Simulation summary

Formula & Space group & Case & Functional & Remark & Result & observed \\
\hline
TaNbN$_2$ & P$\bar{6}$m2, #187 & - & PBE & doubtful & density of states within about 0.2 eV of the Fermi energy 0.067 states/eV per atom & - \\
Sr2CoTeO6 & I4/m & - & PBE & - & density of states within about 0.2 eV of the Fermi energy 0.547 states/eV per atom; spin polarisation near the Fermi level -96.24 %; highest spin magnetic moment among all atomic sites 2.695 μ_B & Sr2CoTeO6 (P21/c): ordered moment = 2.25 μB (for Co, 4 K, neutron powder diffraction) \\
SrPb$_3$ & Pm$\bar{3}$m, #221 & - & LDA & doubtful & density of states within about 0.2 eV of the Fermi energy 0.455 states/eV per atom; mean magnitude of the group velocity on the Fermi surface 4.628 10⁵ m/s & - \\
CaPd$_2$Ge$_2$ & I4/mmm, #139 & under 8 GPa & revTPSS & - & density of states within about 0.2 eV of the Fermi energy 0.517 states/eV per atom & - \\
Ag$_2$PdSn & P3m1, #156 & - & PBEsol & doubtful & density of states within about 0.2 eV of the Fermi energy 0.371 states/eV per atom & - \\
AuSb3 & I4/mmm & - & PBEsol & - & density of states within about 0.2 eV of the Fermi energy 0.607 states/eV per atom; mean magnitude of the group velocity on the Fermi surface 9.279 10⁵ m/s & - \\
Sn$_5$C$_4$Ge & R3m, #160 & - & r²SCAN+rVV10 & - & density of states within about 0.2 eV of the Fermi energy 0.190 states/eV per atom & - \\
SnGeC3 & R3m & - & r2SCAN & - & density of states within about 0.2 eV of the Fermi energy 0.047 states/eV per atom & - \\
PbVGe2 & R3m & on the lattice of PbSiGe2 & PBE & - & density of states within about 0.2 eV of the Fermi energy 0.800 states/eV per atom; mean magnitude of the group velocity on the Fermi surface 3.128 10⁵ m/s; spin polarisation near the Fermi level 26.32 %; highest spin magnetic moment among all atomic sites 2.438 μ_B & - \\
CuSn$_3$O$_4$ & P4mm, #99 & - & optB88-vdW & - & density of states within about 0.2 eV of the Fermi energy 0.212 states/eV per atom & - \\
VWC$_2$ & Pmm2, #25 & - & revTPSS & - & density of states within about 0.2 eV of the Fermi energy 0.718 states/eV per atom; mean magnitude of the group velocity on the Fermi surface 3.070 10⁵ m/s & - \\
CuSiSb$_2$ & P4/mmm, #123 & - & WC & doubtful & density of states within about 0.2 eV of the Fermi energy 0.485 states/eV per atom; mean magnitude of the group velocity on the Fermi surface 10.04 10⁵ m/s & - \\
B8 FeO & - & +1.5% [11$\bar{2}$0] uniaxial strain & PBE & - & density of states within about 0.2 eV of the Fermi energy 0.818 states/eV per atom; mean magnitude of the group velocity on the Fermi surface 1.846 10⁵ m/s; highest spin magnetic moment among all atomic sites 3.195 μ_B; E$_{strained}$ − E$_{unstrained}$ 0.802 meV/atom; σ$_{uniaxial}$ (tensile > 0) 1.694 GPa & FeO (Fm-3m): ordered moment = 4.03 μB (for Fe, for the composition Fe₀.₉₉O, at 8 K, by neutron diffraction, on a powder) \\
Pt$_3$PdGe$_2$Si$_2$ & Pm, #6 & - & rev-vdW-DF2 & - & density of states within about 0.2 eV of the Fermi energy 0.254 states/eV per atom & - \\
HfTiN2 & P4/mmm & +0.5% biaxial strain in the (100) plane & revPBE & - & density of states within about 0.2 eV of the Fermi energy 0.400 states/eV per atom; mean magnitude of the group velocity on the Fermi surface 7.529 10⁵ m/s & - \\
PtMn$_3$ & Pm$\bar{3}$m, #221 & lattice fixed to that of PtNi$_3$ & PBEsol & - & density of states within about 0.2 eV of the Fermi energy 1.210 states/eV per atom; spin polarisation near the Fermi level 15.79 %; Voigt–Reuss–Hill shear modulus 190.3 GPa; Hill Young's modulus E$_H$ 466.4 GPa; elastic tensor component C$_{11}$ 459.4 GPa; elastic tensor component C$_{12}$ 195.5 GPa & - \\
ZrTaC$_2$ & R$\bar{3}$m, #166 & - & PW91 & - & density of states within about 0.2 eV of the Fermi energy 0.282 states/eV per atom; mean magnitude of the group velocity on the Fermi surface 7.268 10⁵ m/s & - \\
In & Pm-3m & - & LDA+SOC & - & density of states within about 0.2 eV of the Fermi energy 0.564 states/eV per atom; mean magnitude of the group velocity on the Fermi surface 12.79 10⁵ m/s & - \\
YReRu$_2$Si$_2$ & Cmmm, #65 & - & AM05 & - & density of states within about 0.2 eV of the Fermi energy 0.826 states/eV per atom & - \\
Sn$_3$Al & P4/mmm, #123 & lattice fixed to that of In$_3$Al & PBE & - & density of states within about 0.2 eV of the Fermi energy 0.561 states/eV per atom & - \\
WC-type TaN & - & +1% (0001) biaxial strain & PBE & - & density of states within about 0.2 eV of the Fermi energy 0.035 states/eV per atom; E$_{strained}$ − E$_{unstrained}$ 4.838 meV/atom; average in-plane stress (σ$_{xx}$ + σ$_{yy}$)/2 (tensile > 0) 7.542 GPa & - \\
TaCuAl2 & I4/mmm & - & PBE & - & density of states within about 0.2 eV of the Fermi energy 1.099 states/eV per atom; mean magnitude of the group velocity on the Fermi surface 2.750 10⁵ m/s & - \\
Pd$_2$PtNi$_5$ & P4/mmm, #123 & - & LAK & - & density of states within about 0.2 eV of the Fermi energy 1.037 states/eV per atom; spin polarisation near the Fermi level -75.88 %; highest spin magnetic moment among all atomic sites 0.968 μ_B & - \\
CuBiH4 & Cmmm & at 2 GPa & r²SCAN+D3(BJ)-ATM & - & density of states within about 0.2 eV of the Fermi energy 0.183 states/eV per atom & - \\